Computed values

3R-calcium disilicide in R3̄m, -1.2% uniaxial strain parallel to [11̄00] by PBEsol -> calculated band gap 0.00 eV; vs experiment: unstrained CaSi2 (3-layer polytype, R-3m): band gap = 0 eV (metallic, no gap)
layered lithium cobalt dioxide in R3̄m, 15 GPa by PBEsol (remark: doubtful) -> calculated band gap 1.09 eV
MoZrN in P3m1 by LDA -> calculated band gap 0.00 eV
SrMg2Sb2 in P-3m1 by GW (G0W0@LDA) -> calculated band gap 1.48 eV
sodium monoxide (Na₂O) in Fm3̄m, -2% uniaxial strain parallel to [001] by HSE06 -> calculated band gap 3.44 eV
caesium silver bismuth chloride double perovskite by rSCAN -> calculated band gap 2.15 eV; vs experiment: band gap = 2.77 eV (elpasolite (double perovskite), powder, indirect)
Ti2C in R-3m by PBEsol -> calculated band gap 0.00 eV
Al₄Ni₃Co in Im3̄m by LDA -> calculated band gap 0.00 eV
B2 IrAl in Pm-3m, at 2.5 GPa by LDA -> calculated band gap 0.00 eV
zinc-blende aluminium antimonide, +0.5% isotropic strain within the (001) plane by PBE0 -> calculated band gap 2.36 eV; vs experiment: unstrained AlSb (zincblende, F-43m): band gap = 1.6 eV (0 K)
rock-salt sodium fluoride in Fm3̄m by HSE06@PBE -> calculated band gap 8.51 eV; vs experiment: optical gap = 10.71 eV
rock-salt calcium monotelluride in Fm3̄m, -1% isotropic strain within the (111) plane by vdW-DF -> calculated band gap 1.91 eV; vs experiment: unstrained CaTe (Fm-3m): optical gap = 4.1 eV
Li2HCl in P4/mmm by HSE06@PBE -> calculated band gap 4.86 eV
B₂NP in P3m1, +2.4% uniaxial strain parallel to [11̄00] by GFN1-xTB (tight binding) -> calculated band gap 0.74 eV
berndtite (stannic sulfide) in P3̄m1, -1.5% isotropic strain within the (0001) plane by PBE+D3 -> calculated band gap 1.43 eV; vs experiment: SnS2 (P-3m1): band gap = 2.21 eV (single crystal, grown by chemical vapor transport)
Zn₂CaP₂ in P3̄m1 by LDA -> calculated band gap 0.73 eV
ordered Sn₀.₂₅Si₀.₇₅ in P3m1, -0.8% isotropic strain within the (0001) plane by PBE0 -> calculated band gap 1.18 eV
WTiN in P3m1 by PBEsol -> calculated band gap 0.00 eV
Sn₂SiO₄ in Fd3̄m by PBEsol -> calculated band gap 0.00 eV
NbP2 in P6/mmm by r2SCAN+D3(BJ) -> calculated band gap 0.00 eV
AgScSe₂ in P3̄m1 by B3LYP -> calculated band gap 1.69 eV
Al₂InN₃ in P3m1, +1.5% isotropic strain within the (0001) plane by HSE06 -> calculated band gap 2.37 eV
boron nitride (BN) in P6̄m2, -3% isotropic strain within the (0001) plane by r2SCAN -> calculated band gap 5.12 eV; vs experiment: unstrained BN (P-6m2): optical gap = 6.04 eV (deep-UV cryogenic micro-photoluminescence of the exciton)
rock-salt SrSe in Fm-3m by HSE06@PBE -> calculated band gap 3.08 eV; vs experiment: band gap = 3.81 eV (NaCl type, single crystal, 2 K, indirect, X conduction band to Gamma valence band)